Calculations on Ga2InNAs2 (Cm) with PBEsol yield a computed bandgap of 0.0 eV. With LDA, we obtain for Si5C (Imm2) a density of states N(E) averaged over approximately E_F ± 0.4 eV of 0.085 states/eV per atom. With GW (G0W0 from PBE), we obtain for InSb₂O₄Br (P4/mmm) a computed bandgap of 1.9 eV. With TASK, we obtain for AlGaSnI6 (R3) (+1% uniaxial strain along [1-100]) a computed E_g (direct) of 3.299 eV. With GW (G0W0 from HSE06), we obtain for InSbSe₃ (Cmc2₁) ([100] axis strained by +3%, remaining dimensions unchanged) a computed bandgap of 0.7 eV. Experiment gives unstrained InSbSe3 (Pnma) a band gap of 0.92 eV (optical measurement). With PET-OMat-S (machine-learned potential), we obtain for ordered Ta₀.₅Nb₀.₅W₃ (Cmmm) a volume per atom of 17 Å³/atom. Calculations on ordered CsSbS₀.₅Se₁.₅ (P1) with PBEsol yield an E_form of -0.7 eV/atom. Calculations on MnCoNiTl (F-43m) (with the lattice vectors of MnCoNiSn) with HSE06 yield a magnetic moment per atom of 1.5 μB/atom. With PET-OMat-S (machine-learned potential), we obtain for NaLiMgSe₂ (P3m1) a volume per atom of 23 Å³/atom. Calculations on Sr₃SnSe₄ (Pm-3m) with HSE06 yield a computed bandgap of 0.9 eV. With r2SCAN, we obtain for K₂GeBr₄ (C2/m) ((001)-plane biaxial strain: +0.5%) (remark: without LO-TO splitting) a highest Γ-point phonon frequency of 147 1/cm. With HSE06, we obtain for ordered ZnS₀.₅Se₀.₅ (P3m1) ([0001] axis strained by +2.25%, remaining dimensions unchanged) a computed bandgap of 2.5 eV.